Computed values

formula & symmetry & system & observed & functional & remark & result \\
\hline
Sc4In3YN8 & Pm & - & - & LDA & doubtful & m_e* 0.40 mₑ \\
Hf5ZrN6 & #187 & -3% biaxial strain in (0001), no Poisson relaxation & - & r²SCAN & - & mean density of states in a window of roughly ±0.4 eV centred on E_F 0.246 states/eV per atom; ⟨σ_∥⟩ (tension positive) -24.39 GPa \\
LiAg2Al & #225 & - & - & GGA-PBEsol & - & mean density of states in a window of roughly ±0.2 eV centred on E_F 0.268 states/eV per atom; mean carrier speed at the Fermi energy 12.22 10⁵ m/s \\
PtNiGeSi & Pmn21 & - & - & GGA-PBEsol & - & Fermi-level density of states 0.310 states/eV per atom \\
RbNbO3 & P4mm & - & RbNbO3 (P-1): volume 17.24 Å³/atom (diffraction) & SevenNet-l3i5+D3(BJ) (machine-learned potential) & - & average volume per atom 17 Å³ per atom \\
MgZn5O6 & P31m & -0.75% biaxial strain in the (0001) plane & - & HSE06@PBE & - & theoretical bandgap 2.9 eV \\
ZrCl4 & #13 & - & - & LDA & doubtful & m_e* 3.10 mₑ \\
CrBN2 & #187 & - & - & r2SCAN+rVV10 & - & Fermi-level density of states 0.381 states/eV per atom; mean carrier speed at the Fermi energy 4.187 10⁵ m/s; electron spin polarization in an energy window around E_F -37.05 %; largest on-site spin moment 2.080 μ_B \\